Task: estimate the GFN1-xTB (tight binding) result for Sn3SiGe4 in P-43m.
Answer: volume per atom 27 Å^3/atom

Q: What does PBE+D3(BJ) give for a tantalum substitutional on tungsten (site 1 of 2) in trigonal WMoS3Se in P3m1, #156 (1 out of 6)?
A: The ΔE_sub is -0.5 eV.

Q: What does r²SCAN give for a silicon substitutional on aluminum (site 2 of 2) in monoclinic Zn3Al2SnO8 in Cm, #8 (1 out of 4)?
A: The ΔE_sub is 2.9 eV.

Q: What does GGA-PBEsol give for a bromine substitutional on selenium in trigonal PtSeTe in P3m1, #156 (1 out of 9)?
A: The density of states N(E) averaged over approximately EF ± 0.4 eV is 0.359 states/eV per atom.

Task: estimate the PBE+D3(BJ) result for a neutral missing sulfur atom (site 2 of 6) in trigonal Sn2S3Se in P3m1, #156 (36-atom simulation cell).
Answer: theoretical max. energy gap near EF 0.468 eV and theoretical highest occupied to lowest unoccupied eigenvalue gap 0.468 eV

Q: What does GGA-PBEsol give for In substituting for Si (site 1 of 2) in HfSnSi2O8 in I-4m2 (12.5% In) (remark: doubtful: the moment doesn't fit the electron count, so bands are partly filled on this k-mesh)?
A: The net spin magnetization integrated over the cell is 0.867 μ_B and the largest atomic spin magnetic moment is 0.050 μ_B.

Q: What does LDA give for KMo3S3 in P63/m?
A: The lattice constant a is 8.518 Å and the unit-cell parameter c is 4.368 Å.
As measured, KMo3S3 (P63/m) has a = 8.76, c = 4.42 Å.

Q: What does rSCAN give for a neutral aluminum-on-arsenic antisite defect in tetragonal Al2AsP in P-4m2, #115 (32-atom simulation cell)?
A: The theoretical max. energy gap near EF is 0.340 eV and the theoretical highest occupied to lowest unoccupied eigenvalue gap is 0.340 eV.

Task: estimate the BLYP result for an arsenic substitutional on oxygen in PbFCl-type LaOCl (1 out of 8).
Answer: net spin magnetization integrated over the cell 1 μ_B and largest atomic spin magnetic moment 0.515 μ_B

Q: What does PBE0@PBE give for w-AlN (10-10) (slab thickness = 13.5 Å)?
A: The theoretical Eg (direct) is 4.833 eV.
Experiment gives bulk AlN (adamantine, P63mc) a band gap of 6.2 eV (300 K).

Task: estimate the LDA result for the (100) surface of PtNiSi2 in Pmn21 (5.2 Å film) (remark: doubtful: it includes the strain energy of another functional's geometry).
Answer: E_surf 2.1 J m⁻²

Task: estimate the HSE result for orthorhombic ZrTiO4 (100) in Pmma, #51 (slab thickness = 9.7 Å).
Answer: theoretical Eg (direct) 4.250 eV
When bulk ZrTiO4 (alloy, Pbcn) is measured, the band gap is 3.65 eV (diffuse reflectance at room temperature).

Task: estimate the GGA-PBE result for orthorhombic Fe3CoNi2 (110) in Pmmm, #47 (slab thickness = 8.2 Å).
Answer: density of states N(E) averaged over approximately EF ± 0.2 eV 1.016 states/eV per atom, spin polarization around the Fermi energy -67.88 % and largest atomic spin magnetic moment 2.833 μ_B

Q: What does PBEsol+D3 give for monoclinic BeCd4Se2Te3 in Cm, #8?
A: The harmonic mean of the directional hole effective masses is 0.188 m₀.

Task: estimate the GGA-PBEsol result for cubic CoTi in Pm-3m, #221 (remark: doubtful).
Answer: lattice constant a 2.932 Å, density ρ 7.037 g/cm^3, ⟨dNN⟩ 2.539 Å and shortest interatomic distance 2.539 Å
In the lab, CoTi (Pm-3m) shows a = 2.991 Å.

Q: What does MACE-MPA-0 (machine-learned potential) give for hexagonal Y3Fe2 in P6_3/m, #176?
A: The volume per atom is 23 Å^3/atom.

Task: estimate the HSE06@PBE result for chalcopyrite MgSiP2 in I-42d, #122.
Answer: theoretical max. energy gap near EF 1.931 eV and theoretical highest occupied to lowest unoccupied eigenvalue gap 1.931 eV
Experimentally, it has a band gap of 2.34 eV (chalcopyrite, UV-vis-NIR transmittance).

Q: What does r2SCAN+D3(BJ) give for orthorhombic WMoSe4 in Pmma, #51?
A: The lattice constant a is 13.04 Å, the lattice constant b is 3.301 Å, the unit-cell parameter c is 5.719 Å, the density ρ is 8.037 g/cm^3, the ⟨dNN⟩ is 2.526 Å and the mean spacing of neighbouring layers is 6.519 Å.

Task: estimate the GGA-PBE result for tetragonal NbTiO4 (100) in I-4m2, #119 (slab thickness = 7.9 Å) (remark: doubtful).
Answer: density of states N(E) averaged over approximately EF ± 0.2 eV 0.273 states/eV per atom

Task: estimate the LDA result for wurtzite InAs (11-20) in P6_3mc, #186 (slab thickness = 4.3 Å).
Answer: ⟨dNN⟩ 2.551 Å, film thickness (nucleus to nucleus) 2.649 Å and shortest interatomic distance 2.551 Å

Task: estimate the HSE06@PBE result for CuPt-ordered Ga2PAs (11-20) (slab thickness = 6.0 Å).
Answer: theoretical Eg 1.0 eV
In the lab, bulk Ga2PAs (alloy, F-43m) shows a band gap of 2.0 eV (300 K).

Q: What does PBE+D3 give for GaSbSe2Te in R3m (remark: doubtful: it includes the strain energy of another functional's geometry)?
A: The ΔEf is -0.3 eV per atom.

Q: What does LDA give for Hf2Ti7 in Amm2?
A: The ΔEf is 0.0 eV per atom.

Q: What does HSE06@PBE give for orthorhombic GaAl2As3 in Imm2, #44?
A: The theoretical Eg is 2.1 eV.